compound, symmetry, method, volume [Å^3/atom], observed
Nb3Co5Ga intermetallic, P6_3/mcm, r2SCAN, 13.5, -
NbSCl3, P-1, r2SCAN+rVV10, 25.3, -
Ti4InC3 (titanium indium carbide), P6_3/mmc, r2SCAN, 12.6, -
MnSeO4 (manganese selenate), Cmcm, r2SCAN+rVV10, 12.8, MnSeO4 (Pnma): volume = 13.39 Å³/atom (diffraction)
MnV2O7 (manganese vanadium oxide), R-3, r2SCAN, 15.2, -
CuFeCl4 (copper iron chloride), Cmcm, r2SCAN+rVV10, 20.5, -
KZn4P3 (potassium zinc phosphide), P4/mmm, r2SCAN, 20.0, "KZn4P3 (R-3m): volume = 20.19 Å³/atom (200 K, diffraction)"
Ca2CuZn2P3 (calcium copper zinc phosphide), P6_3/mmc, r2SCAN, 18.7, volume = 19.04 Å³/atom (diffraction)
Sm2Pt2Cd intermetallic, P4/mbm, r2SCAN, 22.9, -
Rb3Lu3Te2S4, R-3m, r2SCAN+rVV10, 28.6, -
CsRbS (cesium rubidium sulfide), P4/nmm, r2SCAN+rVV10, 37.3, -
ThSiO4 (thorium silicate), I4_1/amd, r2SCAN+U+rVV10, 13.4, volume = 13.39 Å³/atom (diffraction)
NaRh2O4H, P-3m1, PBEsol, 9.9, -
Cs2ZnCo2Se4 (cesium zinc cobalt selenide), P4_2/nnm, r2SCAN+rVV10, 26.9, -
Na2MnScO3F, R3m, r2SCAN+U, 12.1, -
KAl(SO4)2 (potassium aluminum sulfate), P-3m1, r2SCAN, 13.6, KAl(SO4)2 (P321): volume = 12.72 Å³/atom (diffraction)